SrNbO3 (Pnma): theory against experiment

### Volume
| source | value | notes |
|---|---|---|
| DFT (PBE) | 13.32 Å³/atom | calculated |
| r2SCAN+rVV10 | 12.98 Å³/atom | calculated |
| CHGNet 0.3.0 (machine-learned potential) | 13.53 Å³/atom | calculated |
| DFT (r2SCAN) | 13.08 Å³/atom | calculated |
| DFT (PBEsol) | 12.88 Å³/atom | calculated |
| r2SCAN+D3(BJ)-ATM | 13 Å³/atom | calculated |
| MACE-MPA-0 (machine-learned potential) | 13.44 Å³/atom | calculated |
| SevenNet-0 (machine-learned potential) | 13.57 Å³/atom | calculated |
| lab | 13.07 Å³/atom | diffraction |